Within PBEsol, BaSn₂Te₃ in No. 164 is found to have an average volume per atom of 34.7 Å³ per atom. Within MACE-MPA-0+D3(BJ) (machine-learned potential), Te₄O₉ in No. 148 is found to have an average volume per atom of 14.4 Å³ per atom. In experiments on Te4O9 (R-3), the volume is 13.97 Å³/atom (diffraction).